compound	space group	case	observed	method	remark	result
Co3Zn	#44	-	-	PBEsol	-	near-Fermi-level density of states (DOS, window half-width ≈ 0.2 eV) 1.114 states/eV per atom; avg. Fermi velocity vF 2.228 10⁵ m/s; spin polarisation near the Fermi level -60.43 %; maximum local spin moment 1.475 μB
TiCoNi2	#123	(001)-plane biaxial strain: -2%	-	PBEsol	-	near-Fermi-level density of states (DOS, window half-width ≈ 0.2 eV) 0.719 states/eV per atom; avg. Fermi velocity vF 2.213 10⁵ m/s; spin polarisation near the Fermi level -51.14 %; maximum local spin moment 0.466 μB; magnetocrystalline anisotropy energy E_MCA (positive favors an easy axis) 0.004 meV per atom; magnetocrystalline anisotropy energy density (positive for an easy axis) 0.058 MJ/m³
TiPtAl2	P4/mmm	on the lattice of TiNiAl2	-	r2SCAN+rVV10	-	near-Fermi-level density of states (DOS, window half-width ≈ 0.2 eV) 0.306 states/eV per atom; avg. Fermi velocity vF 4.860 10⁵ m/s
neptunium	#129	biaxially strained by +3.6% in the (001) plane, cell otherwise fixed	-	SOGGA11	-	near-Fermi-level density of states (DOS, window half-width ≈ 0.2 eV) 2.493 states/eV per atom; avg. Fermi velocity vF 1.786 10⁵ m/s; strain energy per atom 94.93 meV per atom; average in-plane normal stress (+ tensile, − compressive) 22.71 GPa
BaVCoP2	#119	-	-	r2SCAN	-	near-Fermi-level density of states (DOS, window half-width ≈ 0.2 eV) 0.576 states/eV per atom; spin polarisation near the Fermi level -36.97 %; maximum local spin moment 1.247 μB
ordered Hf0.5Ti1.5N	#99	+1.5% [001] uniaxial strain	-	HSE06	-	near-Fermi-level density of states (DOS, window half-width ≈ 0.2 eV) 0.334 states/eV per atom; strain energy per atom 2.092 meV per atom; uniaxial stress (tension positive) 3.422 GPa
Hf6Bi2As	#189	fixed Hf6Sb2As cell	-	HISS+SOC	-	near-Fermi-level density of states (DOS, window half-width ≈ 0.2 eV) 0.482 states/eV per atom
Sc5Pt4Ga	P4/mmm	-	-	HSE12s	doubtful	near-Fermi-level density of states (DOS, window half-width ≈ 0.2 eV) 0.356 states/eV per atom
TaCo3	#59	-	-	r2SCAN	-	near-Fermi-level density of states (DOS, window half-width ≈ 0.2 eV) 0.718 states/eV per atom; spin polarisation near the Fermi level -50.78 %; polycrystalline shear modulus in the Voigt-Reuss-Hill approximation 89.11 GPa; E_VRH 234.9 GPa; maximum local spin moment 1.500 μB; Poisson's ratio νH in the Hill approximation 0.318
CoNi4Ag3	P4mm	-	-	MVS	-	near-Fermi-level density of states (DOS, window half-width ≈ 0.2 eV) 0.979 states/eV per atom; spin polarisation near the Fermi level -68.02 %; maximum local spin moment 2.056 μB
Rh5Ni	Cmmm	-	-	PBEsol	-	near-Fermi-level density of states (DOS, window half-width ≈ 0.2 eV) 1.683 states/eV per atom; polycrystalline shear modulus in the Voigt-Reuss-Hill approximation 146.6 GPa; E_VRH 374.8 GPa; Poisson's ratio νH in the Hill approximation 0.279; polycrystalline longitudinal sound velocity 6.273 km/s; transverse elastic wave velocity in the polycrystal 3.474 km/s
WPd3	#223	-	-	TPSS	-	near-Fermi-level density of states (DOS, window half-width ≈ 0.2 eV) 0.364 states/eV per atom
Ca2CuAgCoO2S2	I-4m2	-	-	LDA	-	near-Fermi-level density of states (DOS, window half-width ≈ 0.2 eV) 0.473 states/eV per atom; spin polarisation near the Fermi level -73.70 %; maximum local spin moment 1.512 μB
Ti6PtIn	#200	at a pressure of 1.5 GPa	-	AM05	-	near-Fermi-level density of states (DOS, window half-width ≈ 0.2 eV) 1.209 states/eV per atom
La2InTe	#166	-	-	r2SCAN	-	near-Fermi-level density of states (DOS, window half-width ≈ 0.2 eV) 0.514 states/eV per atom; avg. Fermi velocity vF 4.423 10⁵ m/s; polycrystalline shear modulus in the Voigt-Reuss-Hill approximation 21.39 GPa; E_VRH 56.02 GPa; elastic stiffness constant C11 73.61 GPa; elastic stiffness constant C12 26.62 GPa
HfZnGa2	#123	-	-	MS-PBEl	-	near-Fermi-level density of states (DOS, window half-width ≈ 0.2 eV) 0.277 states/eV per atom; avg. Fermi velocity vF 8.613 10⁵ m/s
RbIn2TiCl6	#146	biaxially strained by +1.5% in the (0001) plane, cell otherwise fixed	-	MS-B86bl	-	near-Fermi-level density of states (DOS, window half-width ≈ 0.2 eV) 0.508 states/eV per atom; spin polarisation near the Fermi level 100 %; maximum local spin moment 0.926 μB
Ti4AlC2Se	P-6m2	on the lattice of Hf4AlC2Se	-	PBEsol	-	near-Fermi-level density of states (DOS, window half-width ≈ 0.2 eV) 0.337 states/eV per atom
Fe5Ge	#164	(11-20)-plane biaxial strain: +1%	-	PBEsol	-	near-Fermi-level density of states (DOS, window half-width ≈ 0.2 eV) 0.839 states/eV per atom; spin polarisation near the Fermi level -20.80 %; maximum local spin moment 2.382 μB; average in-plane normal stress (+ tensile, − compressive) 3.555 GPa
LiCo3C	Pm-3m	-	-	AM05	-	near-Fermi-level density of states (DOS, window half-width ≈ 0.2 eV) 0.989 states/eV per atom; spin polarisation near the Fermi level -81.99 %; maximum local spin moment 0.701 μB
Sc2CoAl4Ge2	#139	(100)-plane biaxial strain: -3.6%	-	HSE06	-	near-Fermi-level density of states (DOS, window half-width ≈ 0.2 eV) 0.200 states/eV per atom; strain energy per atom 36.17 meV per atom; average in-plane normal stress (+ tensile, − compressive) -10.39 GPa
L12 Fe3Pt	-	-	ordered moment = 2.7 μB (for Fe)	PBEsol+SOC	-	near-Fermi-level density of states (DOS, window half-width ≈ 0.2 eV) 1.137 states/eV per atom; maximum local spin moment 2.566 μB; largest absolute orbital contribution to an atom's magnetic moment 0.083 μB
SbBSe	R-3m	-	-	HSE06	-	near-Fermi-level density of states (DOS, window half-width ≈ 0.2 eV) 0.101 states/eV per atom
zinc germanium diarsenide	#115	-	-	WC	-	near-Fermi-level density of states (DOS, window half-width ≈ 0.2 eV) 0.065 states/eV per atom
BeSn2ZnTe4	#12	biaxially strained by -3% in the (001) plane, cell otherwise fixed	-	r2SCAN	-	near-Fermi-level density of states (DOS, window half-width ≈ 0.2 eV) 0.266 states/eV per atom
Hf2Pt6B	Fm-3m	-	-	WC	-	near-Fermi-level density of states (DOS, window half-width ≈ 0.2 eV) 0.980 states/eV per atom
ordered Sn0.25Ge0.75S	#47	-	-	LDA	-	near-Fermi-level density of states (DOS, window half-width ≈ 0.2 eV) 0.028 states/eV per atom
Zr3Ga2	#127	-	-	LDA	-	near-Fermi-level density of states (DOS, window half-width ≈ 0.2 eV) 1.023 states/eV per atom
PtCoCu2Al6	#156	-	-	LAK	-	near-Fermi-level density of states (DOS, window half-width ≈ 0.2 eV) 0.218 states/eV per atom
TaNb2CN2	P3m1	-	-	LDA	-	near-Fermi-level density of states (DOS, window half-width ≈ 0.2 eV) 0.406 states/eV per atom
VIr4Pd3	#139	-	-	LDA	-	near-Fermi-level density of states (DOS, window half-width ≈ 0.2 eV) 0.919 states/eV per atom
FeMnS3	#11	-	-	LDA	-	near-Fermi-level density of states (DOS, window half-width ≈ 0.2 eV) 0.819 states/eV per atom; spin polarisation near the Fermi level -25.04 %; maximum local spin moment 2.018 μB